Cd2SiO4 [P-3m1]; DFT-PBEsol; E$_f$: -1.80 eV/atom
Sn$_2$Si$_3$Ge$_3$ [Pm]; PET-OMat-S (machine-learned potential); longitudinal sound speed in the polycrystalline material: 4.957 km s⁻¹; S-wave velocity of the polycrystalline material: 2.948 km s⁻¹; θ$_D$ from elastic constants: 331.3 K
Pb$_2$SnS$_2$Te [P$\bar{3}$m1], under uniaxial strain of +1.2% in the [0001] direction; WC; energy difference ΔE with respect to the unstrained lattice: 0.556 meV atom⁻¹; σ$_{uniaxial}$ (tensile > 0): 0.568 GPa
Co4Al3Ge [P4/mmm]; MACE-MPA-0 (machine-learned potential); lowest optical-branch frequency at the BZ center (negative for an imaginary mode): 110.0 cm⁻¹
TiTaWAl [F$\bar{4}$3m]; DFT-r2SCAN; mean carrier speed at the Fermi energy: 1.803 10⁵ m/s; G$_{VRH}$: 68.99 GPa; Hill Young's modulus E$_H$: 184.6 GPa; stiffness matrix element C11: 240.4 GPa; stiffness matrix element C12: 164.9 GPa; stiffness matrix element C44: 103.2 GPa
NiAl$_4$Si [P4/mmm]; DFT-HSE06; near-Fermi-level density of states (DOS, window half-width ≈ 0.2 eV): 0.272 states/eV per atom; G$_{VRH}$: 55.49 GPa; Hill Young's modulus E$_H$: 140.9 GPa; stiffness matrix element C11: 180.4 GPa; stiffness matrix element C12: 73.06 GPa; stiffness matrix element C13: 64.19 GPa
NbBSe [R$\bar{3}$m], under uniaxial strain of +1.5% in the [1$\bar{1}$00] direction; r2SCAN+D3(BJ); c-axis length: 29.57 Å; mass per unit volume: 6.697 g cm⁻³; average nearest-neighbor distance: 2.295 Å; minimum distance from Nb to its nearest neighbors: 2.430 Å; maximum first-shell Nb–neighbour separation r$_{max}$: 2.592 Å; average lateral strain: -0.288 %
CsKSbH [P3m1]; DFT-HSE06 (remark: doubtful: two programs disagree under PBEsol); c-axis length: 5.054 Å
Ti6Nb2Pd3Pt [I4mm]; optB88-vdW (remark: doubtful: it includes the strain energy of another functional's geometry); E$_{mix}$ (ref. Ti$_3$NbPd$_2$ and Ti$_3$NbPt$_2$, both P4/mmm): -7.479 meV atom⁻¹
InAl4P4Sb [R3m]; optB88-vdW; hole eff. mass (directional harmonic avg.): 0.281 m_0
BaCuO$_4$ [P$\bar{1}$]; LC-ωPBE; bulk modulus B: 64 GPa
SiSn [R$\bar{3}$m], under uniaxial strain of -0.5% in the [0001] direction; DFT-HSE06; near-Fermi-level density of states (DOS, window half-width ≈ 0.2 eV): 0.104 states/eV per atom
IrPb [Cmcm]; DFT-r2SCAN; atomic volume: 21.0 A^3/atom; vs lab value: IrPb (P63/mmc): volume 19.21 Å³/atom (diffraction)
RbCaIrH$_6$ [F$\bar{4}$3m]; DSH; calculated bandgap: 6.03 eV
CsZn2 [Imma]; DFT-PBEsol; near-Fermi-level density of states (DOS, window half-width ≈ 0.2 eV): 0.569 states/eV per atom
SnGe4Se4Te [R3m], +1.5% biaxial strain in the (0001) plane, other dimensions held; DFT-HSE06; calculated smallest direct gap: 0.796 eV; energy difference ΔE with respect to the unstrained lattice: 4.032 meV atom⁻¹; average in-plane normal stress (+ tensile, − compressive): 1.666 GPa
MgZn$_6$Se$_7$ [R3m]; DFT-PBEsol (remark: doubtful); c-axis κ$_{lat}$ at 300 K: 10.62 W m-1 K-1
RuRh$_2$Zn [Cmmm]; DFT (LDA); near-Fermi-level density of states (DOS, window half-width ≈ 0.2 eV): 1.054 states/eV per atom; mean carrier speed at the Fermi energy: 3.713 10⁵ m/s
Zn$_3$Se$_2$Te [I$\bar{4}$m2]; Stillinger-Weber (force field); G$_{VRH}$: 31.08 GPa; Hill Young's modulus E$_H$: 81.80 GPa; stiffness matrix element C11: 132.2 GPa; stiffness matrix element C12: 45.39 GPa; stiffness matrix element C13: 54.66 GPa; stiffness matrix element C33: 97.08 GPa
BaAlAu$_2$Ga [I$\bar{4}$m2], using the BaMgAu$_2$Ga cell parameters; r2SCAN+D3(BJ)-ATM+SOC; near-Fermi-level density of states (DOS, window half-width ≈ 0.2 eV): 0.519 states/eV per atom
Ba$_3$LaC$_4$ [I4/mmm]; DFT-PBEsol (remark: doubtful: a missing or small moment may come from starting with too little spin, or none); near-Fermi-level density of states (DOS, window half-width ≈ 0.2 eV): 0.926 states/eV per atom
AgRhS$_2$ [R3m]; PBEsol+DMFT; maximum PM-phase persistent d-shell moment: 0.009 Bohr magnetons; maximum equal-time d-shell moment: 1.166 Bohr magnetons
BaCaMg2In2 [P-3m1]; LAK; near-Fermi-level density of states (DOS, window half-width ≈ 0.2 eV): 0.553 states/eV per atom
Mg$_2$YPd$_2$ [I4/mmm]; DFT-HSE06; lowest optical-branch frequency at the BZ center (negative for an imaginary mode): 90.26 cm⁻¹